Computed values

Rb2SrCdCl6 [Fm-3m, cubic], with the lattice vectors of Cs2SrCdCl6 | r2SCAN | theoretical smallest valence-to-conduction band gap at the same k-point: 4.834 eV
Ti4Ni4In2BiSb [I-4] | HISS | V/N: 17.0 A^3/atom
Hf3Si2 [P4/mbm], -1% biaxial strain in the (110) plane | MACE-MPA-0 (machine-learned potential) | E_strained − E_unstrained: 3.128 meV/atom | half-trace of the in-plane stress tensor (compression negative): -2.865 GPa
gold tribromide (AuBr3) [R-3m, rhombohedral] | PBEsol | V/N: 29.4 A^3/atom [experimental value: AuBr3 (P21/c): volume = 30.66 Å³/atom (diffraction)]
CaPdGa2Sn [I4mm, tetragonal] | PBEsol | formation energy per atom: -0.58 eV per atom
BiAsSeTe2 [R-3m, rhombohedral] | r2SCAN | theoretical energy band gap: 0.42 eV
β-gallia, uniaxially strained by -1% along [010] | GW (G0W0 from r²SCAN) | theoretical smallest valence-to-conduction band gap at the same k-point: 4.646 eV [experimental value: unstrained Ga2O3 (β, C2/m): smallest direct gap = 4.9 eV (ARPES)]
FeSi [P6/mmm], on the lattice of FeGe | r²SCAN+SOC | N(E) within ~0.2 eV of EF: 0.585 states/eV per atom | maximum site-projected spin moment: 2.294 μB | largest absolute orbital contribution to an atom's magnetic moment: 0.042 μB